Ag2CdSiTe4 in I-4, carriers: electrons by HSE -> HSE06 electron effective mass along the lightest direction 0.13 m_e, maximum eigenvalue of the electron effective mass tensor at the HSE06 level 0.13 m_e, assured electron DOS mass mde calculated with the HSE06 hybrid functional 0.12 m_e, n-type Fermi surface complexity factor Nv*K* from HSE06 0.9, assured electron Fermi-surface complexity factor Nv*K* at the HSE06 level 0.9, smallest HSE06 direct gap between the first and second conduction bands near the band edge 1.02 eV
LaIrIn2 in Pbcm, (112) surface by r²SCAN -> WF 3.7 eV
LaRhAl6 in P4/mmm by r2SCAN+rVV10 -> ΔEf -0.6 eV atom⁻¹
Sr2NiMoO6 in I4/m by r²SCAN -> V/N 12 Å3/atom [measured: volume 12.16 Å³/atom (diffraction)]
PtCuGa4 in P4/mmm by Meep, on r2SCAN -> polarization extinction ratio (PER) of the wire grid at 248 nm 17.6 dB, transmission of the wire grid at 248 nm 43 %
orthorhombic perovskite samarium ferrite by r2SCAN+U -> rigidity modulus 88 GPa, elastic modulus 228 GPa
Ge2Te3 in R-3m, (01-18) surface by r2SCAN+rVV10 -> surface formation energy 0.3 J m⁻²
Pu2Mo2C3 in C2/m by r²SCAN -> incompressibility 150 GPa
Ba5Bi3O in Fmmm, temperature: 300 by Boltzmann equation in r2SCAN -> mean phonon thermal conductivity at 300 K calculated with the r2SCAN functional 0.52 W/m-K, lowest directional κL at 300 K (r2SCAN, phonon BTE) 0.46 W/m-K, max/min LTC anisotropy at 300 K (DFT-r2SCAN + BTE) 1.28, mean fractional phonon linewidth at T = 300 K from r²SCAN Boltzmann transport calculations 3.63 %, relative coherence contribution to the lattice thermal conductivity at 300 K (BTE, r2SCAN) 21.83 %
barium zirconium borate in R-3c by DD-r2SCANH with spin-orbit coupling -> calculated bandgap 7.8 eV
Na2ZnGeO4 in Pc by r2SCAN+rVV10 -> calculated direct gap Eg^dir 3.37 eV
MgSc2S3 in P-3m1 by r²SCAN -> ΔEf -2.0 eV atom⁻¹
Ag8In in I4/mmm by r²SCAN -> phonon-limited resistivity at 300 K along the most conductive direction (r2SCAN, with any spin-orbit correction) 4.00 μΩ-cm
AgZn2InTe4 in I-42m by PBEsol, with HSE06's band energies -> electron weighted mobility μw (mobility × DOS mass^(3/2)) 72 cm2/V·s, μe ∥ c in a uniaxial crystal 1900 cm2/V·s
BiCdO3 in R3, temperature: 900, bands: hse06, doping: 19 by Boltzmann transport at a constant relaxation time (r2SCAN's bands fitted to HSE06's, with spin-orbit coupling) -> thermoelectric power from the band structure alone for 10¹⁹ electrons/cm³ at 900 K -493 uV/K, m*_cond (10¹⁹ electrons/cm³, 900 K) 1.46 m_e, n-type complexity factor Nv*K* at 900 K and n = 10¹⁹ cm⁻³ 1.1, maximum n-type power factor at 900 K (τ = 10 fs) 27.3 μW/(cm K²), maximum n-type power factor along the best axis at 900 K (τ = 10 fs) 36.2 μW/(cm K²), n-type power factor anisotropy at 900 K (best-axis peak over worst-axis value at the same doping) 1.6
Li2GeTe3 in Cmc21, (110) surface by r2SCAN+rVV10 -> surface formation energy 0.3 J m⁻²